KN₃ [R3̄m] | r2SCAN | volume 20.3 Å³ per atom [experimental value: KN3 (I4/mcm): volume 16.62 Å³/atom (diffraction)]
ordered Ge₀.₅Si₀.₅C [P4̄m2], +1.2% biaxial strain parallel to (001) | TM | volume 11.2 Å³ per atom
CdNa₂Cl₂Br₂ [I4/mmm] | PBE0 | volume 29.3 Å³ per atom
Zn₅Rh₃ [Cmmm] | r2SCAN | volume 13.4 Å³ per atom
Mg3GeO [Pm-3m] | HSE06 | volume 14.8 Å³ per atom
ZnCaOTe [P6₃mc] | PET-OMAD-S (machine-learned potential) | volume 20.8 Å³ per atom
Ag₃CuTi₂ [P6̄m2], -1.5% biaxial strain parallel to (112̄0) | EAM (force field) | volume 16.7 Å³ per atom
Pb4S2SeTe [Cm] | PET-OMAD-S (machine-learned potential) | volume 28.2 Å³ per atom
Cu₈Ag [I4/mmm], +0.8% biaxial strain parallel to (001) | PET-OMAD-S (machine-learned potential) | volume 12.0 Å³ per atom
SnScMg₂ [P4/mmm], -1.2% biaxial strain parallel to (001) | r²SCAN+SOC | volume 21.3 Å³ per atom
BiSbTe₃ [P2/m] | r²SCAN+D3(BJ) | volume 33.9 Å³ per atom
Zn₂AgPt [Fm3̄m] | PET-OMAD-S (machine-learned potential) | volume 14.4 Å³ per atom